Calculated properties

[optB86b-vdW] CrFeCoSi (space group F-43m) (remark: doubtful): magnetization M = 0.64 Bohr magnetons per atom; vs experimental value: CrFeCoSi (alloy, Fm-3m): saturation moment per atom 0.705 μB (saturation magnetization)
[optB88-vdW] hexagonal NiCrP (space group P-62m): magnetization M = 0.86 Bohr magnetons per atom; vs experimental value: NiCrP (Pnma): net moment 0.272 μB/atom (with 9.7% by weight of a second NiCrP phase, at 4.2 K, from an Arrott plot of magnetisation, on a polycrystal)
[LDA (VWN)] tetragonal Ni4Pt4Fe (space group I4/mmm): magnetization M = 0.71 Bohr magnetons per atom
[DFT (PBEsol)] L12 PtFe3, ε_biax = +3% in the (111) plane: magnetization M = 2.12 Bohr magnetons per atom; vs experimental value: unstrained PtFe3 (Cu3Au (L1_2) type, ordered, Pm-3m): saturation moment per atom 2.2 μB (extrapolated to 0 K, magnetization)
[WC] hexagonal ZnAuCe2Si2 (space group P-6m2): magnetization M = 0.22 Bohr magnetons per atom
[SOGGA] MoO2 (space group Fm-3m): magnetization M = 0.67 Bohr magnetons per atom
[DFT (r2SCAN)] cubic PtPdCr6N2 (space group Fm-3m), strained +6.75% in shear between [001] and [110] (remark: doubtful: two programs disagree under PBEsol): magnetization M = 0.00 Bohr magnetons per atom
[hybrid DFT (HSE06)] hexagonal Mn2Ni3Y (space group P6/mmm): magnetization M = 1.61 Bohr magnetons per atom